Calculated properties

monoclinic BeCu2BrCl3 (Cm, monoclinic), (010) in-plane biaxial strain of -2.4%, no out-of-plane cell relaxation | HSE06 | nearest-neighbor distance averaged over all atoms 2.128 Å | min. Be–1NN distance 2.010 Å | longest Be bond length in the first coordination shell 2.189 Å
tetragonal CaSnTe2 (P4/mmm, tetragonal), under biaxial strain of -3% in the (001) plane | LDA | strain energy per atom 25.36 meV/atom | avg. in-plane stress (+ = tension) -4.806 GPa
BaSrAuGa (R3m), on the lattice of BaSrIrGa | HSEsol | computed energy band gap 0.00 eV
RbLi2Bi (R-3m) | PET-MAD-S 1.6 (machine-learned potential) | elastic stiffness constant C44 4.30 GPa | VRH Poisson's ratio 0.202 | polycrystalline longitudinal elastic wave velocity v_l 2.724 km/s | polycrystalline transverse sound velocity 1.664 km/s | Debye temperature (elastic) 172.3 K
orthorhombic YSc2InN4 (Cmmm, orthorhombic) | PBEsol | effective mass of electrons 0.28 m₀
cubic Mg3PBr3 (Pm-3m, cubic) | HSE06 | ΔH_f -1.25 eV atom⁻¹
SrCu2Sn (R-3m) | r2SCAN | in-plane ρ_0 × λ (⊥ c) 16.07 10⁻¹⁶ Ω m² | out-of-plane (c-axis) ρλ product 41.05 10⁻¹⁶ Ω m²
monoclinic ZrSe2 (P2_1/m, monoclinic) | GFN1-xTB (tight binding) (remark: doubtful: it relaxed to a cell whose proportions differ from the given one's by over 8%) | computed energy band gap 0.60 eV [measured: ZrSe2 (P-3m1): band gap 1.18 eV]
Nb2S5 (Fdd2) | r2SCAN | ΔH_f -0.82 eV atom⁻¹
Sc4Ta4Sn3Ge (I4mm) | r2SCAN (remark: without LO-TO splitting) | highest phonon wavenumber at q = 0 (without LO–TO splitting) 253 cm-1
trigonal La3SeS2 (P-3m1, trigonal) | PET-OMAD-S (machine-learned potential) | B_0 80 GPa
trigonal Ta2V2CN (P3m1, trigonal) | PET-OMAD-S (machine-learned potential) (remark: without LO-TO splitting) | highest phonon wavenumber at q = 0 (without LO–TO splitting) 671 cm-1
Ca2Cu3Sb (R-3m), on the lattice of Ca2Pd3Sb | PBEsol+SOC | N(E) within ~0.2 eV of E_F 0.517 states/eV per atom
trigonal Ga3N2P (P31m, trigonal) | r2SCAN | lattice parameter a 5.900 Å | lattice parameter c 5.581 Å | ρ 5.293 g cm⁻³ | nearest-neighbor distance averaged over all atoms 2.019 Å
tetragonal ordered AlP0.5As0.5 (P-4m2, tetragonal), pressure: 2 GPa | PBEsol+D3(BJ) | average volume per atom 20.6 Å³ per atom
tetragonal CuZnHgBO4 (I-4, tetragonal) | r2SCAN | magnetization M 0.02 μB per atom
orthorhombic Nb8In (Fmmm, orthorhombic) | SevenNet-l3i5 (machine-learned potential) (remark: without LO-TO splitting) | highest phonon wavenumber at q = 0 (without LO–TO splitting) 185 cm-1
A15 Nb3Au | PBEsol | average volume per atom 17.3 Å³ per atom [measured: volume 17.66 Å³/atom (diffraction)]
triclinic W8NbMo (P-1, triclinic) | HSEsol+SOC | N(E) within ~0.4 eV of E_F 0.314 states/eV per atom
cubic NbMo2 (Fd-3m, cubic) | PBEsol (remark: doubtful) | ρ(300 K) 162.3 μΩ cm
monoclinic ordered Sc1.5Al1.5NO3 (C2/m, monoclinic) | EV93 | directional harmonic mean hole mass ⟨1/m_h*⟩⁻¹ 1.589 m₀
hexagonal TlCoCl3 (P6_3/mmc, hexagonal), (10-10) in-plane biaxial strain of -2.4%, no out-of-plane cell relaxation | PBEsol | N(E) within ~0.2 eV of E_F 0.961 states/eV per atom | DOS spin polarization near E_F -73.27 % | highest spin magnetic moment among all atomic sites 2.373 Bohr magnetons | strain energy per atom 5.879 meV/atom | avg. in-plane stress (+ = tension) -1.745 GPa
hexagonal NaBrF2 (P6_3/mmc, hexagonal), [0001] axis strained uniaxially by -1.5% | r2SCAN | average volume per atom 18.0 Å³ per atom
rhombohedral LuScAsTe (R3m, rhombohedral) | PBEsol | elastic stiffness constant C13 51.32 GPa | elastic stiffness constant C33 147.8 GPa | elastic stiffness constant C44 63.85 GPa | ħω_p (directional average) 3.101 eV | intraband plasma energy for polarisation parallel to the basal plane 3.615 eV | c-axis unscreened plasma energy 1.650 eV